DFT results

- ordered AlAs<sub>0.5</sub>Sb<sub>0.5</sub> in Fdd2: PBEsol (remark: doubtful) electron effective mass 0.32 electron masses
- MgSc4In3 in Pmma, Ta substituting for Sc (site 2 of 2), 1 in 16: r2SCAN density of states within about 0.4 eV of the Fermi level 0.741 states/eV per atom
- CoFe<sub>3</sub> (100) in P4/nmm, 5.6 Å film: HSE06 (remark: doubtful: it includes the strain energy of another functional's geometry) surface energy 2.3 J/m²
- Fe10Si in C2/m: r2SCAN volume 12 Å³ per atom
- F<sub>2</sub>Hg<sub>3</sub>S<sub>2</sub> in I2<sub>1</sub>3, O-for-F substitution, 12.5% O: HSE06 net spin moment of the cell 1 μB, largest spin moment on one atom 0.661 μB
- GdNbO4 in C2/c, H substituting for O (4-fold site), 6.25% H: HSE06 calculated widest gap near the Fermi level 3.223 eV, calculated gap between filled and empty levels 1.720 eV, net spin moment of the cell 27 μB, largest spin moment on one atom 6.942 μB; vs measured: undoped GdNbO4 (monoclinic fergusonite, C2/c): band gap = 4.93 eV (powder, UV-vis diffuse reflectance)
- CN<sub>5</sub>H<sub>4</sub>Cl in Cc: r2SCAN (remark: doubtful: it relaxed to a cell whose proportions differ from the given one's by over 8%) calculated widest gap near the Fermi level 3.978 eV, calculated gap between filled and empty levels 3.978 eV
- MgSc2MnO6 in R-3: LDA largest spin moment on one atom 2.859 μB
- Ba<sub>2</sub>O<sub>4</sub>Sc (001) in I4/mmm, 19.8 Å film: r2SCAN+rVV10 surface energy 0.7 J/m²
- GaAl3SbPAs2 in Amm2: r2SCAN bulk modulus 72 GPa
- Fr<sub>4</sub>IrO<sub>4</sub> in C2/m: r2SCAN (remark: not the ground state) largest spin moment on one atom 1.674 μB
- Cs<sub>3</sub>O<sub>4</sub>Re (100) in I-42m, 16.8 Å film: MS-B86bl calculated smallest direct gap 1.003 eV
- neptunium trichloride in P6<sub>3</sub>/m: PBEsol magnetic moment 1.0 μB per atom
- Au<sub>2</sub>Cu<sub>2</sub>PdZn<sub>2</sub>, film with its surfaces parallel to the (001) planes, about 12 Å thick (on the ordered crystal's own axes), with In for the outermost Au: r2SCAN density of states within about 0.2 eV of the Fermi level 0.344 states/eV per atom
- MgZr<sub>3</sub> in R-3m: PBEsol elastic constant C13 44.47 GPa, elastic constant C33 146.6 GPa, elastic constant C44 27.46 GPa, Poisson's ratio (Hill average) 0.332, longitudinal speed of sound in a polycrystal 4.600 km/s, transverse speed of sound in a polycrystal 2.308 km/s
- Au<sub>8</sub>Sn in I4/mmm: PBEsol density of states within about 0.4 eV of the Fermi level 0.331 states/eV per atom